Al4P3Sb in Cm
functional: r2SCAN meta-GGA
computed smallest direct gap: 1.074 eV

wurtzite MgTe in P63mc, -1% biaxial strain in the (0001) plane
functional: DFT (PBEsol)
volume: 33.6 Å³/atom
experimental value: unstrained MgTe (P63mc): volume = 33.00 Å³/atom (diffraction)

MnAs2O6 in P-31m, -2.4% uniaxial deformation along [11-20]
functional: r2SCAN+rVV10
net moment: 0.56 μB/atom

lead cadmium selenide (PbCd3Se4) in Cm
functional: DFT-LDA
energy of formation: -0.45 eV/atom

indium gallium oxide (InGaO3) in R3c
functional: DFT (PBE)
volume: 11.4 Å³/atom
experimental value: InGaO3 (P63/mmc): volume = 11.42 Å³/atom (diffraction)

ordered In0.5Ga0.5S in P-6m2
functional: GW (G₀W₀@PBE)
computed band gap: 1.88 eV

NaCl-type LaTe
functional: r2SCAN+rVV10
density of states within about 0.2 eV of the Fermi level: 0.681 states/eV per atom
mean Fermi velocity: 6.616 10⁵ m/s

hafnium platinum sulfide (HfPtS4) in P2/m, (001) in-plane biaxial strain of +1.6%, no out-of-plane cell relaxation
functional: MACE-MPA-0+D3(BJ) (machine-learned potential)
energy relative to the unstrained cell: 4.133 meV/atom
mean in-plane stress, positive in tension: 1.990 GPa

ordered ZnSi0.5Ge0.5N2 in Pc, under biaxial strain of +1% in the (001) plane
functional: DFT (PBEsol)
lattice constant a: 5.161 Å
lattice constant b: 5.395 Å
lattice constant c: 8.120 Å
density: 5.460 g/cm³
mean distance to the nearest neighbour: 1.837 Å
shortest distance from Zn to its first shell of neighbours: 2.017 Å

Cu-Sn compound CuSn in R-3m
functional: PET-OMAD-S (machine-learned potential)
volume: 18.2 Å³/atom
experimental value: CuSn (P63/mmc): volume = 19.33 Å³/atom (diffraction)

Au6CdZrSe6 in R3, +0.75% biaxial strain in the (0001) plane
functional: DFT (PBEsol)
strain normal to the (0001) plane: -0.556 %

rock salt TiC
functional: DFT (PBEsol)
remark: without LO-TO splitting
top optical phonon: 542 cm-1

ordered Ge0.5Si2.5N4 in Pm, +1.5% uniaxial deformation along [010]
functional: DFT (PBEsol)
computed band gap: 3.62 eV

Mg-Ni compound Mg2Ni in P6_222, P = 20 GPa
functional: DFT (PBEsol)
density of states within about 0.4 eV of the Fermi level: 0.424 states/eV per atom

W7Mo in C2/m, -2.4% biaxial strain in the (001) plane
functional: EAM (force field)
volume: 15.4 Å³/atom

tin rhenium sulfide (SnReS4) in P2/m
functional: DFT-LDA
energy of formation: -0.52 eV/atom

anatase TiO2, -1% uniaxial deformation along [110]
functional: DFT (PBE)
remark: without LO-TO splitting
top optical phonon: 610 cm-1
experimental value: unstrained TiO2 (anatase, I41/amd): highest zone-centre phonon = 639 cm⁻¹ (powder, Raman)

zirconium selenide (ZrSe3) in P2_1/m, +2% uniaxial deformation along [010]
functional: RPBE
computed band gap: 0.59 eV
experimental value: unstrained ZrSe3 (ZrSe3 type, P21/m): optical gap = 1.25 eV

Nb3CrN4 in C2/m
functional: DFT (PBEsol)
remark: not the ground state
density: 8.000 g/cm³
mean distance to the nearest neighbour: 2.098 Å
lattice constant a: 10.14 Å
lattice constant b: 3.061 Å
lattice constant c: 5.250 Å
β of the conventional cell: 99.86 °

rock salt NaBr
functional: r2SCAN meta-GGA
volume: 26.0 Å³/atom
experimental value: volume = 26.64 Å³/atom (diffraction)

tin hafnium nitride (SnHf5N8) in R-3m
functional: DFT-LDA
computed smallest direct gap: 1.480 eV

cubic SrHfO3 in Pm-3m, +1.6% uniaxial strain along [110]
functional: mBJ
computed band gap: 5.10 eV
experimental value: unstrained SrHfO3 (cubic perovskite, Pm-3m): band gap = 6.1 eV

Fe-Pt-Ni compound FePtNi2 in Pmma
functional: PET-OMat-S (machine-learned potential)
bulk modulus: 173 GPa

FeOCl in P2/c, +0.5% uniaxial deformation along [100]
functional: rev-vdW-DF2
volume: 15.9 Å³/atom
experimental value: unstrained FeOCl (Pmmn): volume = 16.47 Å³/atom (diffraction)